DFT results

[PET-MAD-S 1.6 (machine-learned potential)] tetragonal TiPbO3, +0.5% uniaxial strain along [001]: V/N = 13.1 A^3/atom [observed: unstrained TiPbO3 (P4mm): volume 12.67 Å³/atom (158 K, diffraction)]
[rev-vdW-DF2] C (R-3m, No. 166), started as R-3m (form 1): V/N = 9.0 A^3/atom [observed: C (Fd-3m): volume 5.67 Å³/atom (293 K, diffraction)]